r2SCAN+rVV10 predicts that BaIBr (Pnma) has an atomic volume of 36.9 Å³/atom.
Experimentally, InPO4 (Cmcm) has a volume of 11.75 Å³/atom (diffraction). r2SCAN+rVV10 gives CrVO4-type InPO4 (Cmcm) an atomic volume of 12.0 Å³/atom.
r2SCAN+rVV10 gives KAgZnAs4 (I-4m2) an atomic volume of 25.3 Å³/atom.
DFT (r2SCAN) gives YSbF6 (Pm) an atomic volume of 12.9 Å³/atom.